Computed values

Formula; Space group; measured; Method; Calculated energy gap [eV]
FeNbB2; Amm2; -; GGA-PBEsol; 0.0
Be4LiN3; P2_1; -; HSE06; 5.1
RuZrSe; F-43m; -; r²SCAN; 0.1
VSn2O4F; P2_1; -; r2SCAN+rVV10; 0.8
Y2Ca2O5; P-3; -; r²SCAN; 4.6
PdV3Sb3; C2/c; -; r2SCAN+rVV10; 0.0
Cu3CaGe4O12; Im-3; -; r²SCAN; 1.9
Be3N2; Ia-3; Be3N2 (Ia-3): band gap = 3.8 eV (film, ellipsometry); r2SCAN+rVV10; 4.0